{"formula": "B2 IrAl", "sg": "Pm-3m", "case": "under 2 GPa pressure", "xc": "DFT (PBEsol)", "remark": "doubtful", "density of states within about 0.2 eV of the Fermi energy [states/eV per atom]": 0.228}
{"formula": "AgCuSn", "sg": "R3m", "xc": "r²SCAN+SOC", "density of states within about 0.2 eV of the Fermi energy [states/eV per atom]": 0.315, "mean Fermi velocity ⟨vF⟩ [10⁵ m/s]": 9.711}
{"formula": "fcc scandium dihydride", "xc": "WC", "density of states within about 0.2 eV of the Fermi energy [states/eV per atom]": 0.235, "mean Fermi velocity ⟨vF⟩ [10⁵ m/s]": 5.602}
{"formula": "IrRhCu6", "sg": "P-6m2", "xc": "DFT (PBEsol)", "density of states within about 0.2 eV of the Fermi energy [states/eV per atom]": 0.901, "shear modulus (VRH average) [GPa]": 38.98, "E_VRH [GPa]": 109.9, "elastic tensor component C11 [GPa]": 258.2, "elastic tensor component C12 [GPa]": 220.4, "elastic tensor component C13 [GPa]": 132.0}
{"formula": "CaNi2Si2", "sg": "I4/mmm", "case": "at the lattice parameters of LaNi2Si2", "xc": "DFT (PBEsol)", "density of states within about 0.2 eV of the Fermi energy [states/eV per atom]": 0.585}
{"formula": "Pt2Ga3", "sg": "P-3m1", "case": "under biaxial strain of +0.75% in the (0001) plane", "xc": "DFT (PBEsol)", "density of states within about 0.2 eV of the Fermi energy [states/eV per atom]": 0.227, "direction-averaged Drude plasma frequency [eV]": 5.178, "Drude plasma frequency for light polarized in the basal plane [eV]": 5.597, "ħω_p,c [eV]": 4.217, "ρ0λ averaged over transport directions [10⁻¹⁶ Ω m²]": 16.82, "in-plane ρ0 × λ (⊥ c) [10⁻¹⁶ Ω m²]": 14.85}
{"formula": "ruthenium(IV) oxide", "sg": "P4_2/mnm", "case": "under biaxial strain of +1% in the (001) plane", "xc": "DFT (PBEsol)", "density of states within about 0.2 eV of the Fermi energy [states/eV per atom]": 0.599, "direction-averaged Drude plasma frequency [eV]": 3.642, "Drude plasma frequency for light polarized in the basal plane [eV]": 3.643, "ħω_p,c [eV]": 3.639, "ρ0λ averaged over transport directions [10⁻¹⁶ Ω m²]": 11.51, "in-plane ρ0 × λ (⊥ c) [10⁻¹⁶ Ω m²]": 11.76, "measured": "unstrained RuO2 (P42/mnm): plasma energy = 5.22 eV (Drude term of Drude-Lorentz fit, bulk), plasma energy = 3.16 eV (in the basal plane, reflectivity)"}
{"formula": "hcp rhenium", "sg": "P6_3/mmc", "case": "under 10 GPa pressure", "xc": "rev-vdW-DF2", "density of states within about 0.2 eV of the Fermi energy [states/eV per atom]": 0.781}